CaCr2Se4 (Fd-3m, No. 227) by r2SCAN meta-GGA → energy above competing phases 124 meV/atom
Li3Fe5S8 (P-4, No. 81) by HSE06 hybrid DFT → band gap by HSE06 1.92 eV
Lu3CuAu2In3 (P-62m, No. 189) by r2SCAN meta-GGA → net magnetic moment 0.00 μB per atom
Fe2WBr12 (P-31m, No. 162) by r2SCAN+rVV10 → net magnetic moment 0.00 μB per atom
Rb2Te2 (Pbam, No. 55) by HSE06 hybrid DFT → calculated band gap 1.64 eV
KLi6AsSe2 (R-3m), compare: mixture by PBEsol against the same mixture → energy in PBEsol above the mixture of its competing phases 24 meV per atom
Ba2NdBiO6 (C2/m) by DFT (PBE) (remark: 4f levels left out) → calculated band gap 1.76 eV
Sr2C6(CO3)I2 (Amm2) by r2SCAN+rVV10 → density 3.72 g/cm³, cohesive energy 6.19 eV/atom
CrAsO4 (I4_1md, No. 109) by r2SCAN+U+rVV10 → largest atomic moment 2.34 μB, magnetisation 0.00 T, lead of parallel spins over the best other order -13 meV per magnetic atom
Ti2Cu4Sn3 (P3m1, No. 156) by r2SCAN meta-GGA → formation energy -0.07 eV per atom
Al2SiCN2 (Cmc2_1, No. 36) by r2SCAN meta-GGA → volume 10.4 Å³ per atom
Cs2RbBr3 (P4/mmm, No. 123) by r2SCAN+rVV10 → density 4.41 g/cm³, energy above competing phases 4 meV/atom, cohesive energy 3.17 eV/atom
LuAgTe2 (P-42_1m, No. 113) by HSE06 hybrid DFT → calculated least direct gap 1.46 eV
CsCaBi (P4/nmm, No. 129) by HSE06 hybrid DFT → net magnetic moment 0.00 μB per atom
HoN (Fm-3m, No. 225) by HSE06 hybrid DFT (remark: 4f levels left out) → calculated least direct gap 1.32 eV [experimental value: HoN (Fm-3m): smallest direct gap = 1.48 eV (film, optical spectroscopy)]
Hg2SnSe4 (Pmn2_1, No. 31) by r2SCAN+rVV10 → energy above competing phases 26 meV/atom
YZnAlSi2 (P3m1, No. 156) by r2SCAN meta-GGA → net magnetic moment 0.00 μB per atom
Mg2Cu3Si (R-3m, No. 166) by DFT (PBE) → density 5.13 g/cm³, cohesive energy 3.24 eV/atom, states at Fermi level 0.26 per eV per atom
HfWC2 (P63/mmc) by DFT (PBE) → volume 11.3 Å³ per atom
KNiBr3 (I4/mcm) by r2SCAN+rVV10 fit to orders, mean field → mean-field Néel temperature by the fit to orders 769 K
PaUW2B6 (P-6m2) by DFT (PBE) → volume 12.0 Å³ per atom
SrSb2O6 (P6_3/mcm, No. 193) by r2SCAN meta-GGA → density 5.40 g/cm³, energy above competing phases -100 meV/atom, cohesive energy 4.74 eV/atom
HoWC2 (Pnma) by DFT (PBE) (remark: 4f moments left out) → net magnetic moment 0.00 μB per atom
CsTaSe3 (P6_3mc, No. 186) by HSE06 hybrid DFT → calculated band gap 0.52 eV
AgIn3Te5 (C222, No. 21) by r2SCAN meta-GGA → volume 35.5 Å³ per atom
Ti4FeGe3 (I4/mcm) by DFT (PBEsol) → net magnetic moment 0.00 μB per atom
PbFe2Te4 (C2/m) by r2SCAN+rVV10 → largest atomic moment 3.11 μB, magnetisation 0.00 T
MnZrF6 (P6_3/mmc, No. 194) by r2SCAN+U → formation energy -3.60 eV per atom
Cs2Pb2O3 (R-3m), gap: HSE06, wavelength: 589, thickness: 500 by r2SCAN+rVV10 with independent particles and HSE06's gap → electronic permittivity by independent particles 4.48
TlF (P6_3/mmc, No. 194) by r2SCAN+rVV10 → density 7.41 g/cm³, energy above competing phases 137 meV/atom, cohesive energy 3.37 eV/atom [experimental value: TlF (Pbcm): cohesive energy = 3.02 eV per atom (heats of formation); TlF (orthorhombic, Pbcm): density = 8.36 g/cm³]
tetragonal PbSnF4 by HSE06 hybrid DFT → calculated least direct gap 4.38 eV [experimental value: PbSnF4 (fluorite, Fm-3m): band gap = 3.5 eV (quenched to room temperature)]
NaGaO2 (Fd-3m, No. 227) by r2SCAN meta-GGA → density 5.18 g/cm³, energy above competing phases 58 meV/atom, cohesive energy 4.40 eV/atom [experimental value: NaGaO2 (β-NaFeO2 type, Pna21): density = 3.91 g/cm³]